rhombohedral CaIn2ZrO6 (R32, No. 155), in the PbIn2ZrO6 lattice
functional: r2SCAN
mh* (harmonic average over directions): 1.598 m₀

calcite-type AlBO3
functional: MACE-MPA-0 (machine-learned potential)
atomic volume: 8.2 Å^3/atom
measured: volume = 7.91 Å³/atom (diffraction)

orthorhombic CoAg (Pmmn, No. 59)
functional: PBE
near-Fermi-level density of states (DOS, window half-width ≈ 0.4 eV): 1.049 states/eV per atom
DOS spin polarization near EF: -72.56 %
maximum site-projected spin moment: 1.795 μ_B
relative energy vs. P-6m2 ordering: -29.44 meV atom⁻¹

orthorhombic MgSiO2I2 (Pmm2, No. 25)
functional: PBE+D3(BJ)
atomic volume: 19.0 Å^3/atom

Ruddlesden–Popper KLaTiO4, (001) plane strained biaxially by -1.6%
functional: r2SCAN
mh* (harmonic average over directions): 4.183 m₀
strain energy: 4.212 meV atom⁻¹
⟨σ∥⟩ (tension positive): -2.851 GPa

hexagonal TaVC2 (P63mc, No. 186), at 5 gigapascals
functional: PBEsol
atomic volume: 11.7 Å^3/atom

Cu2O3 (Pn-3m), on the lattice of Ag2O3
functional: PBEsol
near-Fermi-level density of states (DOS, window half-width ≈ 0.2 eV): 1.106 states/eV per atom
maximum site-projected spin moment: 0.000 μ_B

MoSSe, 2D sheet, under an in-plane biaxial strain of -2%
functional: PBEsol
remark: without LO-TO splitting
maximum zone-center phonon frequency (no LO-TO splitting): 435 1/cm

cubic WO3 (Pm-3m, No. 221), +2.4% strain along [111], no Poisson relaxation
functional: LDA
calculated lowest direct bandgap: 1.455 eV
measured: unstrained WO3 (P21/c): smallest direct gap = 3.5 eV (direct optical gap, photoelectrochemical)

CrFe2Al3 (R32)
functional: PBE
atomic volume: 12.9 Å^3/atom

monoclinic CoNiSi4 (C2/m, No. 12), [100] axis strained uniaxially by -3.6%
functional: GFN1-xTB (tight binding)
atomic volume: 14.0 Å^3/atom

rhombohedral MgScGaO4 (R3m, No. 160), (0001) plane strained biaxially by -1.5%
functional: PBEsol
calculated lowest direct bandgap: 3.330 eV

P, 2D sheet, under an in-plane biaxial strain of -1.6%
functional: vdW-DF-C09
strain energy: 5.780 meV atom⁻¹
average in-plane stress (tensile positive): -1.547 N/m

Sn2OF2 (C2/m), -1% biaxial strain in the (001) plane
functional: rev-vdW-DF2
maximum first-shell O–neighbour separation r_max: 2.125 Å
εzz (z normal to the (001) plane): 0.802 %

SnTe, 2D sheet, uniaxial strain of +1.5% in the sheet plane, transverse to the shortest primitive vector, no Poisson relaxation
functional: GLLB-SC
remark: doubtful: the k-points may have missed a band edge, or a crossing of bands
calculated Eg: 1.07 eV

monoclinic HfZr2TiO8 (Cm, No. 8), [100] axis strained uniaxially by +0.75%
functional: PBE
atomic volume: 13.8 Å^3/atom